{"compound": "scheelite-type BaMoO4", "space_group": "I41/a", "experimental value": "bulk modulus 56 GPa (scheelite, high-pressure synchrotron powder X-ray diffraction)", "method": "DFT (LDA)", "bulk modulus B_0 [GPa]": 72}
{"compound": "6H-perovskite MgBa3Sb2O9", "experimental value": "static permittivity 21.5 (ceramic, at 5.1 GHz)", "method": "r2SCAN+D4", "static ε_r": 16.8}
{"compound": "fangite (Tl3AsS4)", "experimental value": "band gap 1.8 eV", "method": "DFT-PBE", "calculated min. direct gap [eV]": 1.77}
{"compound": "Cu4YBa2O8 (Y124)", "method": "DFT (LDA)", "magnetic moment per atom [μB per atom]": 0.00}